Computed values

crystal & symmetry & system & theory & remark & result & experimental value \\
\hline
AlN$_{2}$Sc & I4$_{1}$/amd, #141 & biaxially strained by -0.8% in the (001) plane & GGA-PBEsol & - & theoretical lowest direct bandgap 0.975 eV & - \\
Al$_{2}$As$_{5}$Ga$_{2}$In & I$\bar{4}$m2, #119 & - & r2SCAN+D3(BJ) & - & electron effective mass m* 0.09 m_e & - \\
F$_{8}$Na$_{3}$Pa & I4/mmm, #139 & - & r²SCAN & - & mean atomic volume 13 A^3/atom & volume 13.79 Å³/atom (diffraction) \\
SnCuPF & P4/mmm & - & r²SCAN & - & mean atomic volume 17 A^3/atom & - \\
Mo$_{2}$S$_{3}$Se & - & 2D sheet, in-plane ε$_{xx}$ = ε$_{yy}$ = +2.4% & r²SCAN & doubtful & electron affinity 4.9 eV & - \\
MgZnAl4O8 & F-43m & - & WC & - & theoretical band gap 4.3 eV & - \\
Hf$_{2}$S$_{3}$Se$_{4}$Sn$_{2}$Te & - & 2D sheet, in-plane ε$_{xx}$ = ε$_{yy}$ = +2% & r²SCAN & - & electron affinity 5.7 eV & - \\
C$_{5}$Ge$_{2}$Si$_{4}$Sn$_{3}$ & Cm, #8 & 4.5 GPa & r²SCAN & - & density of electronic states g(E) within roughly 0.4 eV on either side of the Fermi level 0.138 states/eV per atom & - \\
VGeSi & I4mm & - & DFT-LDA & - & formation enthalpy -0.3 eV atom⁻¹ & - \\
ScMn6Sn6 & P6/mmm & - & PET-OMat-S (machine-learned potential) & - & mean atomic volume 18 A^3/atom & - \\
NbAl5 & P6322 & - & PET-MAD-S 1.6 (machine-learned potential) & - & stiffness matrix element C44 65.56 GPa & - \\
SnPtS2Se2 & P2/m & - & PBE+D3(BJ) & - & mean Sn-site bond distance (CN = 6) 2.626 Å & - \\
Co$_{4}$MoRu$_{2}$W & Amm2, #38 & - & r²SCAN & doubtful: it includes the strain energy of another functional's geometry & formation enthalpy 0.1 eV atom⁻¹ & - \\
Ge$_{4}$SiSn$_{3}$ & P3m1, #156 & (0001) in-plane biaxial strain of +1.5%, no out-of-plane cell relaxation & PET-MAD-S 1.6 (machine-learned potential) & - & elastic strain energy 4.840 meV per atom; avg. in-plane stress (+ = tension) 1.847 GPa & - \\
ClPbSbSn & R3m, #160 & biaxially strained by +2% in the (0001) plane & GGA-PBEsol & without LO-TO splitting & highest Γ-point phonon frequency 128 cm^-1 & - \\
3R-S$_{2}$W & - & - & HSEsol & - & theoretical lowest direct bandgap 2.481 eV & smallest direct gap 2.06 eV (3R, 77 K, A exciton transition energy, exciton binding not added) \\
GeN$_{3}$P & Amm2, #38 & - & GGA-PBEsol & - & mean atomic volume 12 A^3/atom & - \\
Sc5InN6 & P-3m1 & - & r²SCAN & - & formation enthalpy -1.8 eV atom⁻¹ & - \\
AlGaO$_{6}$Sc$_{2}$ & Cm, #8 & -1% [010] uniaxial strain & r²SCAN & - & elastic strain energy 1.041 meV per atom; longitudinal stress in uniaxial tension (+) or compression (−) -3.054 GPa & - \\
Th$_{2}$Zn & I4/mcm, #140 & - & GGA-PBEsol & - & density of electronic states g(E) within roughly 0.2 eV on either side of the Fermi level 1.115 states/eV per atom; G$_{H}$ 33.29 GPa; Young's modulus (Voigt–Reuss–Hill average) 87.10 GPa; stiffness matrix element C11 109.4 GPa; stiffness matrix element C12 56.85 GPa; stiffness matrix element C13 60.35 GPa & - \\
C14 Laves phase MgZn$_{2}$ & - & - & optB86b-vdW & - & formation enthalpy -0.1 eV atom⁻¹ & formation enthalpy -0.143 eV/atom (298 K, acid solution calorimetry) \\
cubic CsPbBr3 & Pm-3m & - & LAK & - & mean atomic volume 43 A^3/atom & volume 40.45 Å³/atom (diffraction) \\
BiSb3Te6 & Cm & +1% biaxial strain in the (100) plane & PBE+D3(BJ) & - & longest Sb–X distance (X = first-shell neighbor) 3.297 Å; out-of-plane strain normal to (100) -1.072 % & - \\
HfO$_{5}$W & Pmn2$_{1}$, #31 & - & PET-OMat-S (machine-learned potential) & - & lowest ω$_{opt}$(Γ) (< 0 if imaginary) -60.33 cm^-1 & - \\